Calculated properties

Calculations on Nb2P4WZr (#25) with HSE yield a V/N of 15.9 Å³/atom.

With r²SCAN, we obtain for As2CaIrRu (#119) a V/N of 18.8 Å³/atom.

With r²SCAN, we obtain for V2AlC MAX phase (P63/mmc) (-1% uniaxial strain along [11-20]) a V/N of 11.8 Å³/atom.

In experiments on YVO4 (I41/amd), the volume is 13.28 Å³/atom (diffraction). Calculations on wakefieldite (yttrium orthovanadate) with optB88-vdW yield a V/N of 13.5 Å³/atom.

Calculations on yttrium scandate (#161) with r²SCAN yield a V/N of 12.8 Å³/atom.

Calculations on CdAs2 (I4122) (at 3 GPa) with DFT-LDA yield a V/N of 22.4 Å³/atom.

Calculations on B3P2Sb (#156) with HSE yield a V/N of 13.6 Å³/atom.

Calculations on Cu2InO4Sc (#164) (periodic 1/1 multilayer) with GGA-PBEsol yield a V/N of 13.1 Å³/atom.

With SevenNet-0+D3(BJ) (machine-learned potential), we obtain for AsBa4BiO8 (#65) a V/N of 17.0 Å³/atom.

Calculations on Mo3Ta5 (#25) with OFR2 yield a V/N of 16.8 Å³/atom.

Calculations on Mg2Te3Zn (#9) with GGA-PBEsol yield a V/N of 31.5 Å³/atom.

Calculations on ordered Ba0.5Ca0.5F (#166) with CAM-B3LYP yield a V/N of 26.4 Å³/atom.

Calculations on InMgPt2 (#139) (-3% (001) biaxial strain) with r²SCAN yield a V/N of 16.0 Å³/atom.

Calculations on NbNiSi2 (P4/nmm) with HSE yield a V/N of 13.6 Å³/atom.

With rev-vdW-DF2, we obtain for ordered In0.75Ga0.25P0.5Sb0.5 (#160) (+2.4% (0001) biaxial strain) a V/N of 30.8 Å³/atom.

As measured, unstrained Pd3Sn (Pm-3m) has a volume of 15.61 Å³/atom (diffraction). With vdW-DF3-opt1, we obtain for L12 Pd3Sn (#221) (+3% (110) biaxial strain) a V/N of 16.4 Å³/atom.

In experiments on NbTe2 (C2/m) at ambient pressure, the volume is 26.20 Å³/atom (diffraction). Calculations on 1T-niobium ditelluride (P = 1 GPa) with rVV10 yield a V/N of 27.2 Å³/atom.

In the lab, HgSe (F-43m) shows a volume of 27.98 Å³/atom (diffraction). With PET-OMAD-S (machine-learned potential), we obtain for zinc-blende mercuric selenide (#216) a V/N of 28.8 Å³/atom.

With r²SCAN, we obtain for BaO6PbW (#149) (P = 4 GPa) a V/N of 15.6 Å³/atom.

Calculations on Cl4CsKPd (#47) with SevenNet-l3i5 (machine-learned potential) yield a V/N of 35.3 Å³/atom.

With GGA-PBEsol, we obtain for ordered In0.5Ga1.5SSe2 (#1) a V/N of 24.6 Å³/atom.

With GGA-PBEsol, we obtain for ordered Zr0.5Ti1.5Ta (#123) a V/N of 17.9 Å³/atom.

With r²SCAN, we obtain for Ti2CrMo3 (R-3m) a V/N of 15.9 Å³/atom.

Calculations on TiNbMoGe (P4mm) with PET-OMat-S (machine-learned potential) yield a V/N of 16.3 Å³/atom.

With PET-OMAD-S (machine-learned potential), we obtain for Cs2Mg2S4Sr (#12) a V/N of 28.7 Å³/atom.

As measured, unstrained Ta2Co (I4/mcm) has a volume of 15.49 Å³/atom (diffraction). Calculations on Ta2Co (I4/mcm) (-1% biaxial strain in the (110) plane) with HSE yield a V/N of 15.1 Å³/atom.

Calculations on IrMgRuTi (#216) (+2% (111) biaxial strain) with r²SCAN+rVV10 yield a V/N of 14.8 Å³/atom.

Calculations on ScZrPd4Ga2 (P-6m2) with GGA-PBEsol yield a V/N of 16.7 Å³/atom.

Calculations on CuIn2 (#225) with LAK yield a V/N of 22.5 Å³/atom.

Calculations on AuPd3Sn2 (#164) with HISS yield a V/N of 17.1 Å³/atom.

In experiments on unstrained AlCu (C2/m), the volume is 14.03 Å³/atom (diffraction). With DFT-LDA, we obtain for AlCu (#191) (uniaxial strain ε = +1.2% along [1-100]) a V/N of 14.5 Å³/atom.

Calculations on Ge3RhSr (#107) (P = 5 GPa) with r²SCAN yield a V/N of 19.1 Å³/atom.